Calculated properties

Calculations on Cr2F5 (space group C2/c) with DFT-PBE yield a crystal density of 3.517 g/cm^3, a ⟨dNN⟩ of 1.937 angstrom, an a-axis length of 8.121 angstrom, a length of lattice vector b of 7.516 angstrom, a lattice parameter c of 7.211 angstrom and a conventional unit cell angle β of 121.4 degrees. When Cr2F5 (C2/c) is measured, a = 7.773, b = 7.54, c = 7.44 Å (single crystal, 295 K, single-crystal diffraction, on the paper's own axes).
Calculations on HfNbN2 (space group C2) with SevenNet-0 (machine-learned potential) yield a volume of 11 Å^3/atom.